Co$_{6}$CuTa (P4/mmm, No. 123) | EAM (force field) | volume per atom: 12 A^3/atom
antimony sesquioxide (Sb$_{2}$O$_{3}$) (P6$_{3}$mc, No. 186) | PBEsol | volume per atom: 14 A^3/atom; vs measured: Sb2O3 (Fd-3m): volume 17.17 Å³/atom (diffraction)
Pd$_{6}$SbTe$_{2}$ (I4mm, No. 107) | HISS | volume per atom: 19 A^3/atom
Ba4PtTeI2 (P2/m) | MACE-MPA-0 (machine-learned potential) | volume per atom: 43 A^3/atom
GaKOSe (Pmm2, No. 25) | SevenNet-0 (machine-learned potential) | volume per atom: 23 A^3/atom
Br$_{2}$OS (P2$_{1}$/m, No. 11) | r2SCAN+D3(BJ) | volume per atom: 27 A^3/atom
C$_{22}$I$_{14}$ (C2/m, No. 12) | HSE06+D3 | volume per atom: 26 A^3/atom
As$_{5}$Bi$_{3}$Te$_{6}$ (Pm, No. 6), +2% biaxial strain in the (001) plane | MACE-MPA-0+D3(BJ) (machine-learned potential) | volume per atom: 29 A^3/atom
tetragonal caesium lead bromide | r2SCAN | volume per atom: 41 A^3/atom; vs measured: CsPbBr3 (Pnma): volume 39.66 Å³/atom (293 K, diffraction)
GeMn$_{3}$Ta$_{2}$ (R$\bar{3}$m, No. 166), spins parallel | AM05 | volume per atom: 13 A^3/atom
Bi4SeSTe4 (Pm) | HSE06+D3 | volume per atom: 32 A^3/atom
SnGe4Te5 (Cm), +2% uniaxial strain along [100] | PBEsol | volume per atom: 27 A^3/atom
chromium monosilicide (CrSi) (P2$_{1}$/c, No. 14), -1% uniaxial strain along [100] | MACE-MPA-0 (machine-learned potential) | volume per atom: 12 A^3/atom; vs measured: unstrained CrSi (P213): volume 12.33 Å³/atom (diffraction)
Ir3Al (I4/mcm), at 5 GPa | r2SCAN | volume per atom: 14 A^3/atom
α-YPS, -0.5% uniaxial strain along [001] | PET-OMAD-S (machine-learned potential) | volume per atom: 12 A^3/atom; vs measured: unstrained Y2Si2O7 (P-1): volume 11.89 Å³/atom (diffraction)
Nb$_{6}$NiPt (Pm$\bar{3}$, No. 200) | r2SCAN | volume per atom: 17 A^3/atom
As$_{4}$Br$_{2}$O$_{6}$Sr (I4/mmm, No. 139) | HSE06+D3(BJ) | volume per atom: 15 A^3/atom
foordite (tin niobate), +4.5% biaxial strain in the (001) plane | r2SCAN | volume per atom: 14 A^3/atom; vs measured: unstrained SnNb2O6 (C2/c): volume 12.87 Å³/atom (diffraction)
Al$_{5}$Mo (R$\bar{3}$c, No. 167) | EAM (force field) (remark: doubtful: it relaxed to a cell whose proportions differ from the given one's by over 8%) | volume per atom: 17 A^3/atom; vs measured: volume 15.47 Å³/atom (diffraction)
O$_{8}$Si$_{3}$Zr (P$\bar{4}$2m, No. 111) | PBEsol | volume per atom: 10 A^3/atom
HgZn2Cd2STe4 (P1), P1 order with 50% unlike pairs | HSE06 | volume per atom: 31 A^3/atom
GaSnZn$_{2}$ (Pmma, No. 51) | PBEsol | volume per atom: 18 A^3/atom
Cl$_{7}$InSe (P1, No. 1), at 3 GPa | HSE06+D3 | volume per atom: 25 A^3/atom
In$_{3}$Pd$_{2}$PtTi$_{3}$ (P$\bar{6}$2m, No. 189) | MACE-MPA-0 (machine-learned potential) | volume per atom: 18 A^3/atom
BaRh$_{2}$Sn (P6$_{3}$/mmc, No. 194) | HSE06 | volume per atom: 24 A^3/atom
hexagonal zinc monosulfide, started as wurtzite | HSE06 | volume per atom: 20 A^3/atom; vs measured: volume 19.81 Å³/atom (diffraction)
Ag2SnGeSi2P6 (P1), P1 order with 57% unlike pairs | r2SCAN | volume per atom: 21 A^3/atom
BaCu$_{2}$Ga$_{5}$ (Immm, No. 71) | PBEsol | volume per atom: 18 A^3/atom
CoCr$_{6}$Nb$_{2}$NiV$_{2}$ (P2/m, No. 10) | r2SCAN+rVV10 | volume per atom: 13 A^3/atom
CaFeGe$_{2}$Ir (I$\bar{4}$m2, No. 119) | PBEsol | volume per atom: 17 A^3/atom
γ-zirconium monohydride, +0.8% biaxial strain in the (001) plane | LDA | volume per atom: 13 A^3/atom; vs measured: unstrained ZrH (P42/mmc): volume 13.01 Å³/atom (diffraction)
rocksaline MgMoN$_{2}$ | PBEsol | volume per atom: 10 A^3/atom; vs measured: volume 9.68 Å³/atom (298 K, diffraction)